Calculated properties

Crystal, Space group, System, Method, Remark, Volume [Å³ per atom], expt.
HgBr3, C2, -, HSE06 hybrid DFT, doubtful: it relaxed to a cell whose proportions differ from the given one's by over 8%, 42.5, -
Ta3Mn3Ir3Al2Tl, Imm2, -, r²SCAN+rVV10+SOC, -, 14.5, -
LaOSe, Cmce, -, HSE06 hybrid DFT, -, 20.8, -
IrTi, P4/mmm, -, DFT (PBEsol), -, 14.6, volume = 15.21 Å³/atom (diffraction)
AgCs2Sb, Cmcm, -, r2SCAN meta-GGA, -, 42.5, -
AlCd3O6Sc, R3m, -, DFT-LDA, -, 12.9, -
BeLi2SiTe4, I-4, -, HSE06 hybrid DFT, -, 27.2, -
1T-vanadium(IV) selenide, -, "(0001) biaxial strain, ε = +0.8%", r²SCAN+D3(BJ), -, 20.4, -
orthorhombic NiGe, Pnma, -2% biaxial strain in the (001) plane, MACE-MPA-0 (machine-learned potential), -, 13.5, unstrained NiGe (Pnma): volume = 13.40 Å³/atom (diffraction)
Br4InK3, I4/mmm, "(001) biaxial strain, ε = +3.6%", r2SCAN meta-GGA, -, 38.4, -
AgInSc2, Fm-3m, -, AM05, -, 20.7, -
Ga3AlSbAs3, Pmm2, -, GFN1-xTB (tight binding), -, 24.5, -
B2LaRu2, I4/mmm, -, r²SCAN+SOC, -, 16.1, -
Pb6HfO8, Fm-3m, -, DFT (PBEsol), -, 17.7, -
Y2H2Se3S, Pm, -, r²SCAN+D3(BJ), -, 23.5, -
Ca2CdO3, Immm, -, DFT-LDA, -, 13.8, -
HfPdAgAl, F-43m, -, MS-PBEl, -, 16.8, -
As2GeO8Sr, C2/m, -, HSE06 hybrid DFT, -, 13.3, -
CdSSeSn, P-6m2, -, PET-MAD-S 1.6 (machine-learned potential), -, 23.9, -
CsClF6, R-3, +1.6% biaxial strain in the (0001) plane, DFT-LDA, -, 15.8, -
PbSn, P4/mmm, -, LAK, -, 32.6, -
lithium aluminum iodide, I-4, "(100) biaxial strain, ε = -1.5%", PET-MAD-S 1.6 (machine-learned potential), -, 39.7, -
Al2BeSeTe3, P1, -, DFT-LDA, -, 26.0, -
CdCu4Sc, F-43m, "(110) biaxial strain, ε = -2.4%", r²SCAN+SOC, -, 13.8, -